Ta₃B₂Si (No. 164), ε = +2.4% along [0001], all other strain components zero; DFT-PBE; density of states within about 0.2 eV of the Fermi level 0.427 states/eV per atom
RuPtNiSi₆ (No. 156); DFT-PBE; formation energy -0.37 eV per atom
Bi₃SbTe₆, free-standing 2D crystal, uniaxially strained by +2.4% along a shortest lattice vector; DFT-PBE; electron affinity 4.61 eV
TiSnS₄ (No. 74), -1% axial strain in the [100] direction; DFT-PBE; volume 22.3 Å³ per atom
TaNbMo₆ (No. 123), same cell size and shape as TaNbCo₆; RPBE; density of states within about 0.2 eV of the Fermi level 0.816 states/eV per atom
Hg₆Se₃TeS₂ (No. 3); DFT-PBEsol; formation energy -0.14 eV per atom
copper aluminum dioxide (No. 156); MACE-MPA-0 (machine-learned potential); volume 11.7 Å³ per atom [expt.: CuAlO2 (R-3m): volume = 10.04 Å³/atom (diffraction)]
CuPt-ordered InGaSb₂, at 2 gigapascals; PET-OMAD-S+D3(BJ) (machine-learned potential); lowest optical phonon at the zone centre (negative if imaginary) 28.25 cm⁻¹
tungsten(II) oxide (No. 221); MACE-MPA-0 (machine-learned potential); longitudinal speed of sound in a polycrystal 3.988 km/s; transverse speed of sound in a polycrystal 1.789 km/s; elastic Debye temperature 248.0 K
Pt₂In₃ (No. 164); DFT-PBE; volume 20.8 Å³ per atom
ZrTiN₂O (No. 8); DFT-PBEsol; computed band gap 1.20 eV
Zn₇S₄Se₃ (No. 160), R3m chemical order, 14% hetero-pairs; DFT-PBEsol; energy relative to the R3m order with 29% unlike pairs -0.153 meV/atom